DFT results

* CdTiTeO6 [P312, no. 149], neutral oxygen interstitial, 27-atom cell, from the pure elements: DFT-PBEsol formation energy 1.63 eV
* TiTaW [P3m1], (11-20) surface, 11.3 Å film: DFT-r2SCAN mean distance to the nearest neighbour 2.680 Å, distance between the film's outermost nuclei 8.954 Å, shortest distance between two atoms 2.640 Å
* TaNb3Mo4 [P2/m, no. 10]: DFT-HSE06 density of states within about 0.4 eV of the Fermi level 0.602 states/eV per atom
* Cd2Zn4S3Se3 [Cm, no. 8]: DFT-r2SCAN hole mass (harmonic mean over directions) 0.343 m_e, median energy of the optical transitions 6.141 eV
* CuO2Br [R-3m, no. 166], (11-20) slab, 6.3 Å film: HISS net magnetic moment 0.25 μB/atom
* BeCd4SSe4 [R3m, no. 160], neutral hydrogen at an interstitial site, 40-atom cell: DFT-HSE06 calculated widest gap near the Fermi level 1.592 eV, calculated gap between filled and empty levels 0.000 eV
* Hf2CN [I41/amd], (001) surface, 9.1 Å film: rev-vdW-DF2 (remark: doubtful: it includes the strain energy of another functional's geometry) surface energy 1.97 J/m2
* high-temperature BaGeO3, (100) slab, 6.8 Å film: HSE12 calculated smallest direct gap 5.597 eV
* Rb2KNbO4 [I-42m, no. 121], calcium atom occupying a potassium lattice site, 1 in 4: PET-OMat-S+D3(BJ) (machine-learned potential) substitution energy -0.81 eV
* CdGeN2, film, in (010) orientation,, about 14 Å thick (on the ordered crystal's own axes), with Zn for the outermost Cd: DFT-HSE06 calculated smallest direct gap 2.258 eV
* β-PbO2 [P42/mnm]: SevenNet-l3i5 (machine-learned potential) volume 14.7 Å³/atom; vs lab value: volume 13.88 Å³/atom (diffraction)
* ZnS2C2O6F6 [R-3], sheet, 1 layer: HSE06+D3 electron affinity 1.04 eV
* Ba2CuO3 [Immm, no. 71], yttrium atom occupying a barium lattice site, 25% Y: DFT (LDA) density of states within about 0.4 eV of the Fermi level 0.258 states/eV per atom
* Si3C2 [Imm2]: DFT (LDA) volume 11.7 Å³/atom
* Mn3Co2Te6 [R-3, no. 148]: DFT-PBEsol bulk modulus 65 GPa
* NbWRuCo5 [Pmm2], neutral W vacancy, 32-atom cell: HSE12 density of states within about 0.4 eV of the Fermi level 0.363 states/eV per atom
* betaII-Li2FeSiO4, chromium atom occupying an iron lattice site, 1 in 4: r²SCAN+rVV10 calculated widest gap near the Fermi level 1.067 eV, calculated gap between filled and empty levels 1.067 eV
* Ta2PdSe6 [C2/m, no. 12], neutral missing palladium atom, 45-atom cell, from the pure elements: r²SCAN+rVV10 formation energy 2.23 eV
* Fe2Co3Pd3 [P3m1, no. 156], (11-20) slab, 5.3 Å film: DFT-r2SCAN surface energy 2.00 J/m2
* TiMo6 [Fmmm, no. 69], (100) slab, 7.8 Å film: DFT-r2SCAN work function 3.88 eV
* WMo3CrC5 [Amm2], Cu substituting for Cr, 1 in 5: DFT-r2SCAN lattice constant a 2.794 Å, lattice constant b 2.890 Å, lattice constant c 24.82 Å, mean distance from the doped site to its 6 nearest neighbours 2.246 Å, change in volume per atom 0.573 %
* HfSeHBr [R3m], sheet, 1 layer: BEEF-vdW (remark: doubtful) ionization energy 6.40 eV
* Ag7Au2Cu6 [R3, no. 146]: DFT-PBEsol density 10.60 g/cm³, mean distance to the nearest neighbour 2.565 Å, lattice constant a 7.303 Å, lattice constant c 15.57 Å, mean distance from Au to its 6 nearest neighbours 2.661 Å, mean distance from Ag to its 6 nearest neighbours 2.623 Å
* BaSr2CaSb2O [I4mm, no. 107], (100) slab, 4.9 Å film: DFT-PBEsol electron affinity 1.75 eV